Crystal	Symmetry	Case	Method	Remark	Volume [Å³ per atom]	measured
AsTe	Fm-3m	+2.4% uniaxial strain along [111]	PBE+D3	-	26	-
CsMgF3	Pm-3m, cubic	-1.5% axial strain in the [111] direction	PBE+D3(BJ)	-	15	-
HfWO4	Pc, monoclinic	+2% axial strain in the [001] direction	PET-OMat-S (machine-learned potential)	-	12	-
SiSn	F-43m	+1% uniaxial strain along [111]	rSCAN	-	28	-
Ti3Sn	Cmcm, orthorhombic	ε_biax = +1% in the (010) plane	PBE	-	18	-
PtS	P42/mmc, tetragonal	-	MACE-MPA-0 (machine-learned potential)	-	19	volume = 18.36 Å³/atom (diffraction)
TiWC	P3m1, trigonal	-	rVV10	-	13	-
Co3Pt2Ni3	P-4m2, tetragonal	ε_biax = -0.8% in the (001) plane	rSCAN	doubtful	12	-
elpasolite Cs2NaLuCl6	-	-	PBEsol	-	30	-
K3TaO8	I-42m, tetragonal	-	PBEsol	-	15	-
lautite (CuAsS)	-	-	PBE	-	20	volume = 19.35 Å³/atom (298 K, diffraction)
Mg2ZnO3	P-3m1, trigonal	-2% axial strain in the [0001] direction	PBEsol	-	9	-
KNaTa2O6	P4/mmm, tetragonal	-	PBE	-	13	-
NaLiCrF5	P-1	-	PBE+U	-	13	-
Ir2NiAg2Cu7	Pmm2	-	LDA	-	12	-
hexagonal Ta2N	P-31m, trigonal	-	MACE-MPA-0 (machine-learned potential)	-	14	-
MgW	Cmmm, orthorhombic	-	PBEsol	-	17	MgW (P2/c): volume = 32.58 Å³/atom (diffraction)
TiFe3Co2	Cmmm, orthorhombic	ε_biax = -2% in the (010) plane	PBE	doubtful	12	-
Ca2TiSnO6	P4/mmm, tetragonal	at 12 GPa	PBEsol	-	11	-
NdLaCrGa6	F-43m	-	PET-OMat-S (machine-learned potential)	-	20	-
B2 YZn	Pm-3m, cubic	ε_biax = -2% in the (111) plane	PET-MAD-S 1.6 (machine-learned potential)	-	22	unstrained YZn (Pm-3m): volume = 22.90 Å³/atom (diffraction)
ordered In0.5Al0.5P	P-4m2, tetragonal	+2.4% axial strain in the [001] direction	GFN1-xTB (tight binding)	-	24	-
Ba2RuSnO6	Fm-3m, cubic	at 6 GPa	r2SCAN	-	13	-
GaAs	-	-	PBEsol	-	23	volume = 22.59 Å³/atom (diffraction)